First-principles data

crystal; space group; case; method; atomic volume [Å^3/atom]; experimental value
Eu2Zn11Ga6; R-3m; -; PBE+U; 18.0; -
SrCoZn2Al2; Pmma; -; DFT-PBE; 19.1; -
Mg2PTe2; P63/mmc; -; PBE+D3(BJ); 23.1; -
In2PAs; P-4m2; -; DFT-PBE; 28.3; -
FeSi-type OsSi; P213; -; DFT-r2SCAN; 13.5; volume = 13.22 Å³/atom (diffraction)
Cd6TeS3Se2; Cm; -; DFT-r2SCAN; 28.0; -
InAlSb2; Cm; +1% uniaxial deformation along [001]; MACE-MPA-0 (machine-learned potential); 32.9; -
LuRe2SiC; Cmcm; -; SevenNet-l3i5 (machine-learned potential); 15.4; -
Ta2W3C2N3; Pm; -; TPSS; 10.6; -
CaLaAuSi3; Amm2; -; DFT-r2SCAN; 22.0; -
NaSbP2; Fd-3m; -; DFT (LDA); 45.1; -
Hf2ZrO6; P-3m1; -; DFT-PBEsol; 10.7; -
Ag2GaVTe4; I-4; +3% uniaxial strain along [001]; SevenNet-0 (machine-learned potential); 31.5; -
LiAgH2O2; Pma2; -; PW91; 10.1; -
Ga7CCl12; R-3; at p = 4 GPa; SevenNet-0 (machine-learned potential); 20.7; -
Ruddlesden-Popper Ba2ZrO4; I4/mmm; -; CHGNet 0.3.0 (machine-learned potential); 17.6; volume = 17.16 Å³/atom (diffraction)
Mn2AsPO8; Pc; -; PBE+U; 16.4; -
VNbN2; P-3m1; -; MACE-MPA-0 (machine-learned potential); 9.9; -
InAlC; F-43m; -; DFT-PBEsol; 16.1; -
AlB6N7; Fmm2; at p = 1 GPa; PET-MAD-S 1.6+D3(BJ) (machine-learned potential); 9.1; -
TiSi2O6; C222; -; DFT-PBEsol; 15.7; -
In2AsSb; P3m1; at 3 GPa; PET-OMAD-S (machine-learned potential); 29.6; -
AlSbO4; P63mc; -; SevenNet-l3i5 (machine-learned potential); 23.9; -
BaSrHf2O6; Amm2; -; MACE-MPA-0 (machine-learned potential); 14.5; -
SrAl2ZrO6; I-42m; at p = 2.5 GPa; DFT-PBEsol; 10.0; -
Ag4CuNiSn2; Pm; -; DFT-PBEsol; 16.5; -
Hg2SeTe; R3m; -; WC; 32.1; -
ice VIII (H2O); -; -; CHGNet 0.3.0+D3(BJ) (machine-learned potential); 6.3; volume = 6.20 Å³/atom (diffraction)
Ti; P6/mmm; at 4 GPa; DFT-PBEsol; 15.9; Ti (P63/mmc) at ambient pressure: volume = 17.66 Å³/atom (diffraction)
tetragonal SrTiO3; I4/mcm; -; DFT (LDA); 11.5; volume = 11.84 Å³/atom (diffraction)
Fe5Co3; Cmmm; -; EAM (force field); 11.4; -
ScTaO4; Cmc21; -; DFT-PBEsol; 12.7; -